formula & space group & case & functional & remark & result & observed \\
\hline
GaAlSe3 & Cc & (010) surface, 13.7 Å film & PBE & - & mean distance to the nearest neighbour 2.390 Å; distance between the film's outermost nuclei 11.86 Å; shortest distance between two atoms 2.330 Å & - \\
ZrSeS$_2$ & - & vanadium substituting for Zr (next to 4 S and 4 Se) in a sheet, on 1 of 8 sublattice sites & r2SCAN & doubtful & electron affinity 4.72 eV & - \\
trigonal ordered AlSe$_{0.75}$S$_{0.25}$ & P3m1 & neutral Se on the S site, 32 atoms per supercell, pure elements as reference & r²SCAN+D3(BJ) & - & formation energy 0.42 eV & - \\
cubic lanthanum hexaboride (LaB$_6$) & Pm$\bar{3}$m & - & PET-MAD-S 1.6 (machine-learned potential) & - & volume 10.4 Å³/atom & volume = 10.26 Å³/atom (diffraction) \\
SrF2 & - & (110) film, about 8 Å thick & optB88-vdW & - & ionization energy 6.76 eV & - \\
MgO & Fm-3m & (001) surface, 8.5 Å film & r2SCAN & - & ionization energy 5.49 eV & MgO (Fm-3m): ionisation energy = 6.7 eV (MIES) \\
nickel monoxide (NiO) & - & (001) thin film, with a thickness of about 10 Å & BLYP & doubtful & work function 4.09 eV & - \\
GaS & - & neutral S-on-Ga antisite in a sheet, 36-atom cell & PBE & doubtful & electron affinity 5.68 eV & - \\